With PBE, we obtain for MnP-type FeP (Pnma) a largest atomic moment of 0.65 μB, a magnetisation of 0.00 T, a size of the spin polarisation at Fermi level of 0.0 % and a lead of parallel spins over the best other order of -19 meV per magnetic atom. In experiments on it, the ordered moment is 0.37 μB (MnP-type orthorhombic, helimagnetic, for Fe, neutron diffraction).
With r2SCAN+U, we obtain for O2 V1 (Pmn21) a largest atomic moment of 0.82 μB, a magnetisation of 0.39 T and a lead of parallel spins over the best other order of 4 meV per magnetic atom.